Computed values

CaPtPdGa2 (space group P4/nmm) by HSE06 -> computed energy band gap 0.00 eV
In₂BiSe₄ (space group Imma) by HSE06 -> computed energy band gap 0.00 eV
ZrMnGe(010) surface (space group Pnma), d_slab = 7.4 Å by rev-vdW-DF2 -> computed energy band gap 0.00 eV
RbCdInI6 (space group P312) by HSE06 -> computed energy band gap 2.72 eV
SnSbSe₃ (space group R3̄) by HSE06+D3(BJ) -> computed energy band gap 0.33 eV
NbPdSi(010) surface (space group Pnma), d_slab = 3.7 Å by HSE12s -> computed energy band gap 0.00 eV
ZnTiF6 (space group R-3), (11-20) surface, 13.3 Å film by PBEsol -> computed energy band gap 2.26 eV
Al₆N₄AsP (space group Cm) by TM -> computed energy band gap 2.23 eV
LaYGa₂ (space group P4/mmm) by HSE06 -> computed energy band gap 0.00 eV
Pd₄Se₂Te₃S₃ (space group P1) by HSE06 -> computed energy band gap 0.00 eV
SrYAuSe₃(010) surface (space group P2₁/m), d_slab = 6.1 Å by r2SCAN -> computed energy band gap 1.34 eV
Mg₂Si(100) surface (space group P4/nmm), d_slab = 8.3 Å by HSE06 -> computed energy band gap 0.00 eV [experiment: bulk Mg2Si (antifluorite, Fm-3m): band gap = 0.77 eV (0 K)]
CaY₂Te₃, thin (010)-oriented layer, thickness ~9 Å, Sr replacing the outermost Ca atoms by HSE06 -> computed energy band gap 0.00 eV
Y₄PdNi(001) surface (space group C2/c), d_slab = 10.2 Å by PBEsol -> computed energy band gap 0.00 eV
W₂Cr(101) surface (space group I4/mmm), d_slab = 11.6 Å by r2SCAN -> computed energy band gap 0.00 eV
Ta₄PtNi(101) surface (space group P4/mcc), d_slab = 3.9 Å by BEEF-vdW -> computed energy band gap 0.00 eV
α-Li2IrO3 (space group C2/m) by HSE06 -> computed energy band gap 1.51 eV [experiment: band gap = 0.34 eV (optical conductivity onset)]
SrMg₂CrN₄(010) surface (space group Pmn2₁), d_slab = 11.2 Å by HISS -> computed energy band gap 3.01 eV
Cs₂AgPbBrCl₅ (space group I4) by LDA -> computed energy band gap 0.00 eV
Hf3S2SeTe3 (space group R3), sheet, 2 layers by mBEEF -> computed energy band gap 0.15 eV
TiMoSeTe3 (space group C2/m) by rVV10 -> computed energy band gap 0.00 eV
wolframite-type MgWO₄(001) surface (space group P2/c), d_slab = 7.4 Å by PBE0@PBE -> computed energy band gap 5.34 eV [experiment: bulk MgWO4 (wolframite, monoclinic, P2/c): band gap = 4.06 eV]
Cd₂HgS₂Se(010) surface (space group Imm2), d_slab = 8.4 Å by rev-vdW-DF2 -> computed energy band gap 0.99 eV
SrGeV2O8 (space group C2/m), (100) surface, 12.6 Å film by MGGAC -> computed energy band gap 1.51 eV